DFT results

GePtO4 [I41md]
functional: SCAN
remark: doubtful: it includes the strain energy of another functional's geometry
ΔEf: -1.31 eV atom⁻¹

Zr-Mn-In compound Zr2Mn3In [R-3m], at 5 GPa
functional: optPBE-vdW
atomic volume: 15.7 Å3/atom

Sc-Pt-Al compound Sc2Pt2Al [Immm]
functional: vdW-DF-cx
atomic volume: 18.0 Å3/atom

Ta-V-Cr compound Ta5VCr2 [I4/mmm], +4.5% (110) biaxial strain, out-of-plane dimension fixed
functional: HSE06
theoretical band gap Eg: 0.00 eV

strontium bismuth sulfide (SrBi2S4) [R-3m], in the CaBi2S4 lattice
functional: rev-vdW-DF2
G_VRH: 28.07 GPa
isotropic Young's modulus in the Voigt–Reuss–Hill (VRH) scheme: 71.38 GPa
single-crystal elastic constant C11: 102.7 GPa
single-crystal elastic constant C12: 33.08 GPa
single-crystal elastic constant C13: 35.74 GPa

famatinite-type Cu3SbSe4, -1% uniaxial deformation along [001]
functional: HSE06
D(E) averaged from about 0.2 eV below to about 0.2 eV above EF: 0.060 states/eV per atom

Pd-Cu-Ag compound Pd2Cu2Ag3 [Cm], under biaxial strain of +1% in the (010) plane
functional: EAM (force field)
atomic volume: 15.1 Å3/atom

Ti-Fe-In compound TiFe4In [F-43m]
functional: MACE-MPA-0 (machine-learned potential)
atomic volume: 13.6 Å3/atom

SrCu2PF8 [P-1]
functional: PBEsol+DMFT
max. long-lived d moment (PM state): 0.009 μ_B
largest unscreened (instantaneous) d-shell local moment: 0.236 μ_B
QP mass enhancement: 1.001

C9H6AuClN3PS3 [P-1], at 4 GPa
functional: r2SCAN+D4
atomic volume: 11.6 Å3/atom
experiment: C9H6AuClN3PS3 (P-1) at ambient pressure: volume 14.03 Å³/atom (100 K, diffraction)

strontium vanadium oxide (SrV2O4) [Cmcm], in the CaV2O4 lattice
functional: PET-OMat-S (machine-learned potential)
remark: doubtful: it relaxed to a cell whose proportions differ from the given one's by over 8%
bulk modulus: 194 GPa

Y-W compound Y2W [I4/mmm]
functional: TM
D(E) averaged from about 0.2 eV below to about 0.2 eV above EF: 1.478 states/eV per atom
average Fermi velocity: 3.311 10⁵ m/s

Ba2TlPCl2 [P-6m2], -0.75% uniaxial deformation along [1-100]
functional: MACE-MPA-0 (machine-learned potential)
remark: without LO-TO splitting
highest Γ-point phonon frequency: 237 cm-1

U-Pt-Sn compound UPtSn [P-62m], +0.5% uniaxial deformation along [1-100]
functional: LDA
magnetic moment: 0.86 μB per atom

Tl2YBiS4 [P2/m]
functional: PET-OMAD-S (machine-learned potential)
lowest zone-center optical phonon frequency (negative if imaginary): 34.61 cm-1

BiAs7O12 [P1]
functional: r2SCAN+D3(BJ)
ΔEf: -1.27 eV atom⁻¹

cadmium scandium oxide (CdSc2O4) [P-42m]
functional: PBEsol
atomic volume: 16.4 Å3/atom

Ir-Rh-Fe-Co compound IrRh2Fe3Co2 [Fmmm]
functional: MACE-MPA-0 (machine-learned potential)
bulk modulus: 185 GPa

Nb-Mo-Al compound Nb3Mo2Al [P4/mmm]
functional: PBEsol+SOC
D(E) averaged from about 0.2 eV below to about 0.2 eV above EF: 0.611 states/eV per atom

CaNiPH [P6_3mc]
functional: MACE-MPA-0 (machine-learned potential)
remark: without LO-TO splitting
highest Γ-point phonon frequency: 1450 cm-1

NaCu2AsSe4 [P-42m]
functional: PET-OMAD-S (machine-learned potential)
atomic volume: 23.4 Å3/atom

lithium lutetium palladium germanide (LiLuPdGe) [F-43m]
functional: MS1
atomic volume: 16.2 Å3/atom

ordered Bi2S0.5Te2.5 [Cm], +2.25% [010]/[001] shear strain
functional: rev-vdW-DF2
remark: doubtful: the gap is so narrow that the bands may be inverted
electron effective mass m*: 0.14 m0

indium gold aluminum germanide (In3AuAl3Ge2) [P-62m]
functional: PBEsol
ΔEf: -0.05 eV atom⁻¹

VRh [P4/mmm], -1% uniaxial strain along [100]
functional: HISS
atomic volume: 13.0 Å3/atom
experiment: unstrained VRh (P4/mmm): volume 13.58 Å³/atom (diffraction)

lead bismuth oxide (Pb4Bi2O) [I4/mmm]
functional: r2SCAN
D(E) averaged from about 0.2 eV below to about 0.2 eV above EF: 0.189 states/eV per atom

GeSb2Se2Te2 [R-3m]
functional: SevenNet-l3i5 (machine-learned potential)
remark: without LO-TO splitting
highest Γ-point phonon frequency: 178 cm-1

ordered Mg0.25Hg0.75S [P-43m]
functional: PBEsol
hole effective mass (harmonic mean over directions): 0.155 m0
G_VRH: 16.03 GPa
isotropic Young's modulus in the Voigt–Reuss–Hill (VRH) scheme: 44.12 GPa
single-crystal elastic constant C11: 71.04 GPa
single-crystal elastic constant C12: 53.65 GPa

Ta-Au compound TaAu [P4/mmm]
functional: PBEsol
Debye temperature from elastic constants: 272.5 K

CuGaSeTe [R3m]
functional: r2SCAN
remark: doubtful
average Fermi velocity: 3.695 10⁵ m/s

C6H6BrN [P21/m]
functional: rVV10
ΔEf: -0.11 eV atom⁻¹

lanthanum rhodium iron phosphide (La2Rh4FeP3) [P-4m2]
functional: HSE06
ΔEf: -1.19 eV atom⁻¹